Within PET-OMat-S (machine-learned potential), tetragonal Ni6FeMn (P4/mmm, tetragonal) is found to have a bulk modulus B0 of 170 GPa. Within PET-MAD-S 1.6 (machine-learned potential), h-BN-type ZnO (P63/mmc) is found to have an atomic volume of 11 A^3/atom. Experiment gives ZnO (P63mc) a volume of 11.90 Å³/atom (298 K, diffraction). Within HSE, tetragonal AgHfSi2 (P4/nmm, tetragonal) (with the lattice vectors of HfCuSi2) is found to have a bulk modulus B0 of 191 GPa. Within AK13, titanite-type CaGe2O5 (C2/c, monoclinic) is found to have an effective mass of electrons of 0.44 m_0. Within MACE-MPA-0 (machine-learned potential), orthorhombic Ni3CoFe3Mn (Imm2, orthorhombic) (remark: without LO-TO splitting) is found to have a highest optical phonon frequency at Γ of 248 cm-1. Within r²SCAN+D3(BJ), rhombohedral Nb2CSe2 (R-3m, rhombohedral) is found to have a cell parameter a of 3.321 Å, a c-axis lattice parameter of 27.09 Å, a ρ_calc of 6.851 g cm⁻³, a mean distance to the closest neighbouring atom of 2.391 Å, a minimum distance from Se to its nearest neighbors of 2.616 Å and a first-shell Se bond distance (max.) of 2.616 Å. orthorhombic CIF3 (Cmc21, orthorhombic) was studied in HSE06+D3, where its calculated lowest direct bandgap equals 4.724 eV. Within HSE06+D3, triclinic C10H7F2N3O (P-1, triclinic) (under 1.5 GPa pressure) is found to have a calculated band-gap energy of 4.2 eV. Within GGA-PBEsol, orthorhombic ordered Ba0.5Ca0.5CdBi2 (Imma, orthorhombic) is found to have a cell parameter a of 6.591 Å, a lattice constant b of 6.599 Å, a ρ_calc of 8.545 g cm⁻³ and a mean distance to the closest neighbouring atom of 3.170 Å. trigonal In2CuAg2Ni (P3m1, trigonal) was studied in optB86b-vdW (remark: doubtful: it includes the strain energy of another functional's geometry), where its formation energy per atom equals 0.0 eV atom⁻¹. Ba2Mg2SiGe (Pmc21) was studied in B3LYP, where its calculated band-gap energy equals 0.9 eV. Within HSE, hexagonal TaSiSe2 (P63/mmc, hexagonal) is found to have an electronic density of states near the Fermi level (within about 0.2 eV) of 0.310 states/eV per atom, an isotropic shear modulus μ (Hill approximation) of 38.10 GPa, a Hill Young's modulus EH of 97.31 GPa, a C11 of 147.6 GPa, a C12 of 35.18 GPa and a C13 of 21.99 GPa. Zn2InPN4 (I-4) was studied in GGA-PBEsol, where its lowest zone-center optical phonon frequency (negative if imaginary) equals 148.8 cm-1, its relative permittivity εr (electronic contribution, averaged over directions) equals 5.983 and its directionally averaged long-wavelength refractive index equals 2.446. Within r²SCAN, Ta3ZnN (Cmcm) (at 4 GPa) is found to have an electronic density of states near the Fermi level (within about 0.2 eV) of 0.341 states/eV per atom. Within r²SCAN, tetragonal Ga5FeTa (P4/mmm, tetragonal) (under biaxial strain of -0.75% in the (001) plane) is found to have a strain energy per atom of 0.929 meV atom⁻¹ and a mean in-plane stress σ∥ (positive = tensile) of -1.395 GPa. hexagonal FeMnGe (P63/mmc, hexagonal) (under 9 GPa pressure) was studied in GGA-PBEsol, where its atomic volume equals 11 A^3/atom. Within GGA-PBEsol, LaPS (Pnma) (-1.5% uniaxial strain along [100]) (remark: doubtful: the gap is so narrow that the bands may be inverted) is found to have an effective mass of electrons of 0.32 m_0. tetragonal YLiO2 (P4/nmm, tetragonal) was studied in DFT-LDA, where its effective mass of electrons equals 0.53 m_0. trigonal Pb2SrTe3 (P-3m1, trigonal) was studied in vdW-DF2, where its Debye temperature derived from elastic moduli equals 177.9 K. orthorhombic Ta3B4 (Immm, orthorhombic) (under uniaxial strain of -0.75% in the [001] direction) was studied in GGA-PBEsol, where its electronic density of states near the Fermi level (within about 0.2 eV) equals 0.262 states/eV per atom, its strain energy per atom equals 0.983 meV atom⁻¹ and its uniaxial tensile stress (negative in compression) equals -4.025 GPa. SiSe2 (P-3m1) (+2.25% biaxial strain in the (0001) plane) was studied in HSE06+D3, where its effective mass of electrons equals 0.33 m_0. hexagonal PtCo6Ir (P-6m2, hexagonal) was studied in r²SCAN+rVV10, where its atomic volume equals 12 A^3/atom. monoclinic ordered Ga0.5Al0.5N (Cm, monoclinic) (under biaxial strain of -1.6% in the (001) plane) was studied in HSE06@PBE, where its calculated band-gap energy equals 4.4 eV. trigonal ordered Sc0.5In0.5N (P3m1, trigonal) (under uniaxial strain of -3.6% in the [0001] direction) was studied in WC, where its effective mass of electrons equals 0.18 m_0.